Calculated properties

hexagonal Ti2SiPb in No. 187, in the Ti2SiGe lattice | PBEsol | density of states within about 0.2 eV of the Fermi level 0.598 states/eV per atom | mean Fermi velocity 2.902 10⁵ m/s
W2SnS5Se, two-dimensional crystal | LDA | density of states within about 0.2 eV of the Fermi level 0.233 states/eV per atom
cubic Nb in No. 229 | PBEsol | density of states within about 0.2 eV of the Fermi level 1.495 states/eV per atom | mean Fermi velocity 5.695 10⁵ m/s
rhombohedral Hf2Zr2N3 in No. 160, -1.5% biaxial strain parallel to (10-10) | AM05 | density of states within about 0.2 eV of the Fermi level 0.535 states/eV per atom
hcp Cd | r2SCAN+SOC | density of states within about 0.2 eV of the Fermi level 0.202 states/eV per atom | mean Fermi velocity 14.94 10⁵ m/s
monoclinic ordered Zr0.75Ti0.25Si in No. 6, -2% uniaxial strain parallel to [010] | r2SCAN | density of states within about 0.2 eV of the Fermi level 0.269 states/eV per atom | energy relative to the unstrained cell 4.510 meV/atom | uniaxial stress, positive in tension -4.173 GPa
cubic PrB6 in No. 221 | r2SCAN+rVV10 | density of states within about 0.2 eV of the Fermi level 1.643 states/eV per atom | spin polarisation near the Fermi level 94.81 % | largest spin moment on one atom 2.049 μB [measured: ordered moment 1.77 μB (for Pr, 1.74 K, neutron diffraction)]
trigonal ZrTi2N3 in No. 164, +1.5% uniaxial strain parallel to [0001] | PBE | density of states within about 0.2 eV of the Fermi level 0.382 states/eV per atom | energy relative to the unstrained cell 2.417 meV/atom | uniaxial stress, positive in tension 5.080 GPa
tetragonal PdPb2 in No. 140 | PBEsol | density of states within about 0.2 eV of the Fermi level 0.490 states/eV per atom | melting point 735.9 K [measured: melting point 727 K]
orthorhombic ordered W0.5Mo0.5 in No. 67, -1.5% biaxial strain parallel to (001) | PW91 | density of states within about 0.2 eV of the Fermi level 0.556 states/eV per atom | mean Fermi velocity 7.452 10⁵ m/s
cubic SrNbO3, uniaxial strain ∥ [110]: -1.5%, transverse dimensions constant | r2SCAN (remark: doubtful) | density of states within about 0.2 eV of the Fermi level 0.242 states/eV per atom
bct Sn in I4/mmm | LDA | density of states within about 0.2 eV of the Fermi level 0.529 states/eV per atom | mean Fermi velocity 15.05 10⁵ m/s | shear modulus (Hill average) 14.60 GPa | Young's modulus (Hill average) 40.39 GPa | elastic constant C11 65.13 GPa | elastic constant C12 49.61 GPa [measured: Sn (I41/amd): shear modulus 18 GPa, Young's modulus 44.3 GPa (298 K, commercially pure)]